Simulation summary

Task: estimate the MACE-MPA-0 (machine-learned potential) result for Fe2CoPt (Amm2).
Answer: formation energy from the elements -0.10 eV atom⁻¹

Task: estimate the GGA-PBEsol result for MnTe (I-4m2).
Answer: cell volume per atom 28.9 Å3/atom
In experiments on MnTe (P63/mmc), the volume is 26.62 Å³/atom (diffraction).

Task: estimate the rev-vdW-DF2 result for C (R-3m) (+2.4% biaxial strain in the (0001) plane).
Answer: unit cell dimension a 2.525 angstrom, length of lattice vector c 20.67 angstrom, mass density 2.097 g/cc, mean nearest-neighbor separation 1.458 angstrom, shortest bond length from C to its first coordination sphere 1.458 angstrom and maximum distance from C to its first-shell neighbors 1.458 angstrom
Measurements on unstrained C (phase not stated) find a density of 2266 kg/m³.

Task: estimate the GFN1-xTB (tight binding) result for PbSi5Ge6 (C2).
Answer: conduction-band effective mass 0.25 m_e

Q: What does GGA-PBEsol give for ScCu2InS4 (I-4) (+1.5% biaxial strain in the (100) plane, other dimensions held)?
A: The strain energy is 4.169 meV per atom and the average in-plane stress (tensile positive) is 2.317 GPa.

Task: estimate the GGA-PBE result for Y3AlAs4 (P3m1) (under 8 GPa pressure) (remark: doubtful: the cell's symmetry or starting geometry may have kept it from a lower structure).
Answer: cell volume per atom 25.8 Å3/atom

Task: estimate the LDA result for a 2D sheet of BiSb3S6 (biaxial strain ε∥ = +1.6%) (remark: doubtful).
Answer: shortest bond length from S to its first coordination sphere 2.515 angstrom

Q: What does MEAM (force field) give for Ni3Cu (I4/mmm) (-1.5% [110] uniaxial strain)?
A: The cell volume per atom is 11.1 Å3/atom.

Task: estimate the PET-MAD-S 1.6 (machine-learned potential) result for Si3Ge5 (Pm).
Answer: cell volume per atom 21.8 Å3/atom

Q: What does EAM (force field) give for NiAl7 (C2/m) (-2.25% biaxial strain in the (001) plane)?
A: The strain energy is 7.110 meV per atom and the average in-plane stress (tensile positive) is -3.546 GPa.

Q: What does GGA-PBEsol give for KMnF3 (P4/mmm) (lattice fixed to that of KFeF3)?
A: The mean nearest-neighbor separation is 2.202 angstrom and the mean Mn-site bond distance (CN = 6) is 2.039 angstrom.

Task: estimate the PET-OMat-S (machine-learned potential) result for Fe2Co3Ga (P4/mmm).
Answer: cell volume per atom 11.7 Å3/atom

Task: estimate the GGA-PBE result for BeZnSeTe (P3m1).
Answer: conduction-band effective mass 0.20 m_e

Q: What does PBEsol+U give for α-Cr2O3?
A: The maximum spin magnetic moment on a single atom is 2.463 μB.
In the lab, it shows an ordered moment of 2.76 μB (corundum, for Cr).

Task: estimate the GFN1-xTB (tight binding) result for CuPt-ordered AlGaAs2.
Answer: cell volume per atom 22.8 Å3/atom

Task: estimate the PET-OMat-S (machine-learned potential) result for La2Co3 (Cmce) (+2.4% [001] uniaxial strain).
Answer: strain energy 1.135 meV per atom and uniaxial stress (tension positive) 0.849 GPa

Q: What does GFN1-xTB (tight binding) give for IrNi3Si4 (Pm) (+1.5% isotropic strain within the (010) plane) (remark: doubtful: it relaxed to a cell whose proportions differ from the given one's by over 8%)?
A: The cell volume per atom is 14.4 Å3/atom.

Q: What does SCAN give for LaAlO3 (P3m1) (remark: doubtful: it includes the strain energy of another functional's geometry)?
A: The formation energy from the elements is -2.98 eV atom⁻¹.
Experiment gives LaAlO3 (perovskite, R-3c) a formation enthalpy of -1801.6 kJ/mol (298 K).

Task: estimate the GGA-PBEsol result for PbSi5 (C2/m) (+3% isotropic strain within the (010) plane).
Answer: unit cell dimension a 18.07 angstrom, length of lattice vector b 3.905 angstrom, length of lattice vector c 8.242 angstrom, mass density 4.079 g/cc, mean nearest-neighbor separation 2.416 angstrom and shortest bond length from Pb to its first coordination sphere 2.652 angstrom

Q: What does LDA give for WMoO6 (Pmc21)?
A: The calculated band gap is 1.29 eV.

Task: estimate the GGA-PBEsol result for Na2BaNBr (P4/mmm) (lattice fixed to that of Na2BaNI).
Answer: compression modulus 24 GPa

Task: estimate the MACE-MPA-0 (machine-learned potential) result for MoAl2 (I4/mmm).
Answer: formation energy from the elements -0.11 eV atom⁻¹

Task: estimate the LDA result for FeVAs2 (P-3m1).
Answer: net magnetic moment μ 0.29 μ_B/atom

Q: What does revPBE give for LiCuBi2S6 (R3) (remark: doubtful: it includes the strain energy of another functional's geometry)?
A: The formation energy from the elements is -0.07 eV atom⁻¹.

Q: What does r²SCAN give for Pb3ZrTi2O9 (Pmm2) (+2% isotropic strain within the (100) plane)?
A: The unit cell dimension a is 3.920 angstrom, the length of lattice vector b is 12.07 angstrom, the mass density is 7.588 g/cc, the mean nearest-neighbor separation is 2.026 angstrom, the shortest bond length from Pb to its first coordination sphere is 2.490 angstrom and the maximum distance from Pb to its first-shell neighbors is 2.925 angstrom.

Q: What does r²SCAN give for pyrophanite (MnTiO3) (-4.5% equibiaxial strain in (0001), other strain components zero)?
A: The mean nearest-neighbor separation is 1.882 angstrom, the shortest bond length from O to its first coordination sphere is 1.850 angstrom and the maximum distance from O to its first-shell neighbors is 2.152 angstrom.

Q: What does GGA-PBEsol give for In2GaAlN4 (Cm) (remark: doubtful)?
A: The total (electronic + ionic) dielectric constant is 11.9.

Q: What does CHGNet 0.3.0 (machine-learned potential) give for V2CN (P-3m1) (-1% uniaxial strain along [0001])?
A: The cell volume per atom is 8.8 Å3/atom.

Task: estimate the WC result for TiIn (P4/mmm) (+1.5% uniaxial strain along [100], other dimensions held).
Answer: average DOS within approximately ±0.2 eV of the Fermi level 0.800 states/eV per atom and Fermi-surface average of vF 3.680 10⁵ m/s

Task: estimate the GGA-PBE result for cubic SrZrO3 (Pm-3m) (at 5 GPa).
Answer: calculated band gap 3.40 eV

Q: What does GGA-PBEsol give for RuNiAl2 (Pmmm) (P4/mmm atomic arrangement with 33% mixed pairs)?
A: The average DOS within approximately ±0.4 eV of the Fermi level is 0.380 states/eV per atom and the energy relative to the ordered Cmmm structure is 22.18 meV per atom.

Q: What does GGA-PBE give for Zr4CrGa3 (I4/mcm)?
A: The net magnetic moment μ is 0.00 μ_B/atom.